Computed values

[a learned potential, on a structure that the potential relaxed and DFT didn't] Ca3Ti5N8 in R-3m: V_MLIP (MLIP-relaxed geometry, not DFT-relaxed) = 10.86 Å³ per atom, MLFF formation energy E_form of the MLFF-optimised structure without DFT re-optimisation = -1.472 eV/atom, MLP-predicted formation energy with respect to competing phases for a structure relaxed by the MLP only, without DFT = 76 meV atom⁻¹
[a learned potential, on a structure that the potential relaxed and DFT didn't] selenium(IV) oxide in P212121: V_MLIP (MLIP-relaxed geometry, not DFT-relaxed) = 14.35 Å³ per atom, MLFF formation energy E_form of the MLFF-optimised structure without DFT re-optimisation = -0.778 eV/atom, MLP-predicted formation energy with respect to competing phases for a structure relaxed by the MLP only, without DFT = 18 meV atom⁻¹ [measured: SeO2 (P42/mbc): volume = 14.65 Å³/atom (173 K, diffraction), formation enthalpy = -225 kJ/mol, or -0.778 eV/atom (298 K, Kubaschewski thermochemical tables)]
[a learned potential, on a structure that the potential relaxed and DFT didn't] BiIrSe2 in R-3m: V_MLIP (MLIP-relaxed geometry, not DFT-relaxed) = 24.61 Å³ per atom, MLFF formation energy E_form of the MLFF-optimised structure without DFT re-optimisation = -0.258 eV/atom, MLP-predicted formation energy with respect to competing phases for a structure relaxed by the MLP only, without DFT = 82 meV atom⁻¹
[a learned potential, on a structure that the potential relaxed and DFT didn't] Os2W2N in R-3m: V_MLIP (MLIP-relaxed geometry, not DFT-relaxed) = 12.74 Å³ per atom, MLFF formation energy E_form of the MLFF-optimised structure without DFT re-optimisation = -0.113 eV/atom, MLP-predicted formation energy with respect to competing phases for a structure relaxed by the MLP only, without DFT = 55 meV atom⁻¹
[a learned potential, on a structure that the potential relaxed and DFT didn't] NiMg4Ge in Cmce: V_MLIP (MLIP-relaxed geometry, not DFT-relaxed) = 18.81 Å³ per atom, MLFF formation energy E_form of the MLFF-optimised structure without DFT re-optimisation = -0.193 eV/atom, MLP-predicted formation energy with respect to competing phases for a structure relaxed by the MLP only, without DFT = 48 meV atom⁻¹
[a learned potential, on a structure that the potential relaxed and DFT didn't] Ba2CuSiS in P63/mmc: V_MLIP (MLIP-relaxed geometry, not DFT-relaxed) = 27.76 Å³ per atom, MLFF formation energy E_form of the MLFF-optimised structure without DFT re-optimisation = -1.103 eV/atom, MLP-predicted formation energy with respect to competing phases for a structure relaxed by the MLP only, without DFT = 81 meV atom⁻¹
[a learned potential, on a structure that the potential relaxed and DFT didn't] SnGaNbTi5H2 in P4/mmm: V_MLIP (MLIP-relaxed geometry, not DFT-relaxed) = 13.89 Å³ per atom, MLFF formation energy E_form of the MLFF-optimised structure without DFT re-optimisation = -0.380 eV/atom, MLP-predicted formation energy with respect to competing phases for a structure relaxed by the MLP only, without DFT = 45 meV atom⁻¹
[a learned potential, on a structure that the potential relaxed and DFT didn't] aluminium phosphide in P42/mnm: V_MLIP (MLIP-relaxed geometry, not DFT-relaxed) = 21.21 Å³ per atom, MLFF formation energy E_form of the MLFF-optimised structure without DFT re-optimisation = -0.685 eV/atom, MLP-predicted formation energy with respect to competing phases for a structure relaxed by the MLP only, without DFT = 79 meV atom⁻¹ [measured: AlP (zincblende, F-43m): formation enthalpy = -164.4 kJ/mol (298.15 K)]
[a learned potential, on a structure that the potential relaxed and DFT didn't] GaPb2SbO6 in R3: V_MLIP (MLIP-relaxed geometry, not DFT-relaxed) = 15.81 Å³ per atom, MLFF formation energy E_form of the MLFF-optimised structure without DFT re-optimisation = -1.639 eV/atom, MLP-predicted formation energy with respect to competing phases for a structure relaxed by the MLP only, without DFT = 11 meV atom⁻¹
[a learned potential, on a structure that the potential relaxed and DFT didn't] TcReTl2S4 in P1: V_MLIP (MLIP-relaxed geometry, not DFT-relaxed) = 23.26 Å³ per atom, MLFF formation energy E_form of the MLFF-optimised structure without DFT re-optimisation = -0.497 eV/atom, MLP-predicted formation energy with respect to competing phases for a structure relaxed by the MLP only, without DFT = 33 meV atom⁻¹
[a learned potential, on a structure that the potential relaxed and DFT didn't] Al3InBAs5 in P21: V_MLIP (MLIP-relaxed geometry, not DFT-relaxed) = 21.32 Å³ per atom, MLFF formation energy E_form of the MLFF-optimised structure without DFT re-optimisation = -0.391 eV/atom, MLP-predicted formation energy with respect to competing phases for a structure relaxed by the MLP only, without DFT = 91 meV atom⁻¹
[a learned potential, on a structure that the potential relaxed and DFT didn't] NaBaAsS3 in P-3: V_MLIP (MLIP-relaxed geometry, not DFT-relaxed) = 25.79 Å³ per atom, MLFF formation energy E_form of the MLFF-optimised structure without DFT re-optimisation = -1.318 eV/atom, MLP-predicted formation energy with respect to competing phases for a structure relaxed by the MLP only, without DFT = 12 meV atom⁻¹
[a learned potential, on a structure that the potential relaxed and DFT didn't] Pt3Bi2O7 in P1: V_MLIP (MLIP-relaxed geometry, not DFT-relaxed) = 13.00 Å³ per atom, MLFF formation energy E_form of the MLFF-optimised structure without DFT re-optimisation = -0.769 eV/atom, MLP-predicted formation energy with respect to competing phases for a structure relaxed by the MLP only, without DFT = 77 meV atom⁻¹
[a learned potential, on a structure that the potential relaxed and DFT didn't] Be3Cu12Si4 in I-43d: V_MLIP (MLIP-relaxed geometry, not DFT-relaxed) = 11.29 Å³ per atom, MLFF formation energy E_form of the MLFF-optimised structure without DFT re-optimisation = -0.031 eV/atom, MLP-predicted formation energy with respect to competing phases for a structure relaxed by the MLP only, without DFT = 42 meV atom⁻¹
[a learned potential, on a structure that the potential relaxed and DFT didn't] IrW2B6 in Cmcm: V_MLIP (MLIP-relaxed geometry, not DFT-relaxed) = 9.28 Å³ per atom, MLFF formation energy E_form of the MLFF-optimised structure without DFT re-optimisation = -0.293 eV/atom, MLP-predicted formation energy with respect to competing phases for a structure relaxed by the MLP only, without DFT = -18 meV atom⁻¹
[a learned potential, on a structure that the potential relaxed and DFT didn't] GaBa3ON2H in P21/m: V_MLIP (MLIP-relaxed geometry, not DFT-relaxed) = 19.21 Å³ per atom, MLFF formation energy E_form of the MLFF-optimised structure without DFT re-optimisation = -1.152 eV/atom, MLP-predicted formation energy with respect to competing phases for a structure relaxed by the MLP only, without DFT = 74 meV atom⁻¹
[a learned potential, on a structure that the potential relaxed and DFT didn't] GeNb5Te3 in Cm: V_MLIP (MLIP-relaxed geometry, not DFT-relaxed) = 20.56 Å³ per atom, MLFF formation energy E_form of the MLFF-optimised structure without DFT re-optimisation = -0.448 eV/atom, MLP-predicted formation energy with respect to competing phases for a structure relaxed by the MLP only, without DFT = 68 meV atom⁻¹
[a learned potential, on a structure that the potential relaxed and DFT didn't] InSe in I4/mcm: V_MLIP (MLIP-relaxed geometry, not DFT-relaxed) = 26.80 Å³ per atom, MLFF formation energy E_form of the MLFF-optimised structure without DFT re-optimisation = -0.567 eV/atom, MLP-predicted formation energy with respect to competing phases for a structure relaxed by the MLP only, without DFT = 76 meV atom⁻¹ [measured: InSe (rhombohedral, R3m): formation enthalpy = -118 kJ/mol, or -0.6115 eV/atom (298 K)]
[a learned potential, on a structure that the potential relaxed and DFT didn't] Sn2Pt2Mg in P-3m1: V_MLIP (MLIP-relaxed geometry, not DFT-relaxed) = 19.35 Å³ per atom, MLFF formation energy E_form of the MLFF-optimised structure without DFT re-optimisation = -0.584 eV/atom, MLP-predicted formation energy with respect to competing phases for a structure relaxed by the MLP only, without DFT = 62 meV atom⁻¹
[a learned potential, on a structure that the potential relaxed and DFT didn't] SrNa3O in P4/nmm: V_MLIP (MLIP-relaxed geometry, not DFT-relaxed) = 28.25 Å³ per atom, MLFF formation energy E_form of the MLFF-optimised structure without DFT re-optimisation = -1.188 eV/atom, MLP-predicted formation energy with respect to competing phases for a structure relaxed by the MLP only, without DFT = 44 meV atom⁻¹
[a learned potential, on a structure that the potential relaxed and DFT didn't] YIn2O4 in R-3m: V_MLIP (MLIP-relaxed geometry, not DFT-relaxed) = 14.76 Å³ per atom, MLFF formation energy E_form of the MLFF-optimised structure without DFT re-optimisation = -2.390 eV/atom, MLP-predicted formation energy with respect to competing phases for a structure relaxed by the MLP only, without DFT = 178 meV atom⁻¹
[a learned potential, on a structure that the potential relaxed and DFT didn't] GaHg2NaTe4 in I-4: V_MLIP (MLIP-relaxed geometry, not DFT-relaxed) = 33.44 Å³ per atom, MLFF formation energy E_form of the MLFF-optimised structure without DFT re-optimisation = -0.406 eV/atom, MLP-predicted formation energy with respect to competing phases for a structure relaxed by the MLP only, without DFT = 57 meV atom⁻¹
[a learned potential, on a structure that the potential relaxed and DFT didn't] K2Au in Fm-3m: V_MLIP (MLIP-relaxed geometry, not DFT-relaxed) = 41.10 Å³ per atom, MLFF formation energy E_form of the MLFF-optimised structure without DFT re-optimisation = -0.046 eV/atom, MLP-predicted formation energy with respect to competing phases for a structure relaxed by the MLP only, without DFT = 60 meV atom⁻¹